Computed values

CoNiSi4 in Fddd, neutral Co vacancy, 24-atom cell, from the pure elements by DFT-PBE → energy of formation 2.96 eV
ordered Hf0.9Zr0.1 in P-6m2, neutral Zr vacancy, zirconium-rich, 40 atoms/cell by PET-OMat-S (machine-learned potential) → energy of formation 2.24 eV
In2GaP2As in P3m1, neutral In vacancy (next to 3 As and 1 P), 24-atom supercell, elemental reference states by DFT-r2SCAN (remark: doubtful) → energy of formation 3.47 eV
Mg6SeTe5 (10-10) in P-3m1, t_film = 3.6 Å by DFT-PBEsol → ionization potential (IP) 4.52 eV
Al in Fm-3m by DFT-PBE → cell volume per atom 16.5 Å³ per atom; vs observed: volume 16.60 Å³/atom (diffraction)
SiSe2 (110) in I-42d, t_film = 12.1 Å by DFT-r2SCAN → ionization potential (IP) 6.47 eV
hafnium zirconium titanium oxide (HfZr2TiO8) in I-4 by r2SCANh → calculated largest energy gap near the Fermi level 4.784 eV, calculated energy gap between occupied and unoccupied states 4.784 eV
GeSb2Se2Te2 in R3m, sheet, 1 layer by DFT (LDA) → calculated direct gap Eg,dir 0.744 eV
Cu3Au-type MnPt3 (111), t_film = 6.7 Å by DFT-PBE (remark: doubtful: it includes the strain energy of another functional's geometry) → surface energy per unit area 1.60 J/m2
GaBNP in R3m, (11-20) surface, 4.8 Å film by HSE06@PBE → ionization potential (IP) 5.82 eV
TeSe5 in C2, I substituting for Se (site 3 of 3), 1 in 20 by PBE+D3(BJ) → length of lattice vector a 7.072 Å, b 4.138 Å, cell length c 10.62 Å, mean distance between the dopant and its 2 nearest neighbours 2.841 Å, ΔV/V (per-atom volumes) 1.562 %
ordered Cd0.5Zn0.5Te (100) in Pmn2_1, t_film = 6.8 Å by PBE0@PBE → calculated direct gap Eg,dir 3.389 eV
orthorhombic CrB (001), t_film = 8.7 Å by WC (remark: doubtful) → WF 4.55 eV; vs observed: CrB (Cmcm): work function 3.03 eV (298 K)
lithium bismuth antimonide (Li9BiSb2) in Immm by DFT-PBE → ΔHf -0.59 eV per atom
HCdOCl (11-20) in P6_3mc, t_film = 7.3 Å by DFT-r2SCAN → surface energy per unit area 0.46 J/m2
Be2Ge2AsP3 in Pm by optB88-vdW (remark: doubtful: it includes the strain energy of another functional's geometry) → E_mix (ref. BeGeAs2 and BeGeP2, both R3m) 1.929 meV/atom
Na6S2O8FCl in Fm-3m, neutral S vacancy, calculated in a cell of 36 atoms by DFT-PBEsol → average nearest-neighbor outward relaxation at the defect site -0.220 Å, maximum host-atom displacement 0.220 Å
CsPbBrCl2 in P4/mmm by DFT-r2SCAN → ΔHf -1.70 eV per atom
ordered Ga0.5In0.5P in C2/m, Te-on-P substitution, substituted fraction x = 1/18 by DFT (LDA) (remark: doubtful: it includes the strain energy of another functional's geometry) → substitution energy -0.05 eV
wurtzite AlSb (10-10), t_film = 7.5 Å by DFT-PBEsol → ionization potential (IP) 4.94 eV; vs observed: AlSb (phase not stated): ionisation energy 5.22 eV (photothreshold)
barium strontium tin oxide (BaSr3Sn4O12) in P-42m by DFT-PBE → maximum zone-centre vibrational frequency of the computational cell 703.2 cm-1
potassium mercury phosphide (K4HgP2) in R-3m, (11-20) face, t_film = 8.4 Å by HSE06@PBE → conduction band minimum below the vacuum level 2.20 eV
orthorhombic LaTiO3 (001), t_film = 5.5 Å by SevenNet-l3i5 (machine-learned potential) (remark: doubtful) → surface energy per unit area 0.79 J/m2
Ta2Ga3 in P4/m, (100) surface, 15.8 Å film by PET-OMat-S (machine-learned potential) → surface energy per unit area 1.43 J/m2
alpha-MgH2 in P42/mnm, (100) surface, 13.5 Å film by DFT-PBE → conduction band minimum below the vacuum level 2.73 eV
Mg3ZnTe4 in P-43m, Cl substituting for Te, 1 in 16 by DFT-PBEsol (remark: doubtful) → net magnetic moment of the simulation cell (spin only) 0.247 Bohr magnetons, maximum atom-resolved spin moment 0.034 Bohr magnetons
Mn2CoNi in P4/mmm by DFT-PBEsol → net spin moment 2.18 μB per atom
SiGe2N4 (010) in P2_1/m, t_film = 6.0 Å by DFT-PBEsol → calculated energy band gap 1.38 eV
HfTiNi2Sn2 intermetallic in Pmn2_1, In-on-Sn substitution (next to 4 Hf, 4 Ni and 2 Ti), substituted fraction x = 1/8 by r2SCAN+SOC (remark: doubtful: it includes the strain energy of another functional's geometry) → substitution energy 1.09 eV
rutile VO2 by DFT-PBE → length of lattice vector a 4.588 Å, cell length c 2.843 Å, mass density 4.602 g cm⁻³, average nearest-neighbor distance ⟨dNN⟩ 1.925 Å, minimum atomic pair distance r_min 1.925 Å; vs observed: a = 4.549 Å (tetragonal), density 4.67 g/cm³ (rutile)
CsBSe3 in P21/c by DFT-PBEsol → cell volume per atom 28.1 Å³ per atom; vs observed: volume 28.56 Å³/atom (diffraction)
lanthanum scandium gallium telluride (La3Sc2GaTe9) in P31m by DFT-r2SCAN (remark: doubtful: it includes the strain energy of another functional's geometry) → E_mix (ref. LaScTe3 and LaGaTe3, both P3m1) 1.278 meV/atom